DFT results

(100) orthorhombic SrCuO2 surface, 7.2 Å thick; r2SCAN; E_surf: 1.01 J m-2
PtCu3 (P63/mmc); r²SCAN+SOC; ΔH_f: -0.12 eV/atom [lab value: PtCu3 (Pm-3m): formation enthalpy -43.19 kJ/mol (powder, direct synthesis calorimetry)]
La2CoNiN (P4/mmm), neutral Ni vacancy, 30-atom cell, from the pure elements; MACE-MPA-0 (machine-learned potential); defect formation enthalpy ΔH_f: 0.37 eV
TaRuNiCu (Pmmm), Pd substituting for Cu, 1 in 8; PBEsol; density of states within about 0.4 eV of the Fermi energy: 0.314 states/eV per atom
Pb2SnSTe2 (P3m1), Br substituting for Te (next to 6 Pb), 1 in 8; PBEsol (remark: doubtful); total spin moment m_s of the cell: 0.482 μ_B; maximum site-projected spin moment: 0.021 μ_B
zircon-type gadolinium vanadate, point defect Eu_Gd, on 1 of 6 sublattice sites; HSE06; computed gap between the highest occupied and lowest unoccupied levels: 2.770 eV; total spin moment m_s of the cell: 41 μ_B; maximum site-projected spin moment: 6.843 μ_B
MnPdNi4 (F-43m); HSEsol; maximum site-projected spin moment: 4.221 μ_B
ZnAl2SeTe3 (P1); PBEsol; static dielectric constant: 10.7
(010) MgRuGa2 surface (P2_1/c), 7.4 Å thick; LDA; electron work function: 4.44 eV
(110) V5Cr3 surface (P4/mmm), 6.1 Å thick; r²SCAN+rVV10; density of states within about 0.2 eV of the Fermi energy: 1.180 states/eV per atom
Ba2Nb2O7 (P21), Cs substituting for Ba (12-fold site), 1 in 8; r2SCAN (remark: doubtful); relative change in mean atomic volume: 4.107 %
famatinite (Cu3SbS4), point defect N_S, 25% N substitution; PBEsol; density of states within about 0.4 eV of the Fermi energy: 0.486 states/eV per atom
Ca9TeSe2C9 (P-62m); PBEsol; ΔH_f: -0.55 eV/atom
(010) Ba3NF3 surface (P2_1/m), 8.0 Å thick; PET-MAD-S 1.6 (machine-learned potential); E_surf: 0.54 J m-2
Zr6VNiO2 (Amm2); PBEsol; ΔH_f: -1.23 eV/atom
ZrMnP (Pnma); r2SCAN; total magnetic moment per atom: 0.70 μ_B/atom [lab value: saturation moment per atom 0.6333 μB (orthorhombic TiNiSi-type, single crystal, 50 K, magnetometry)]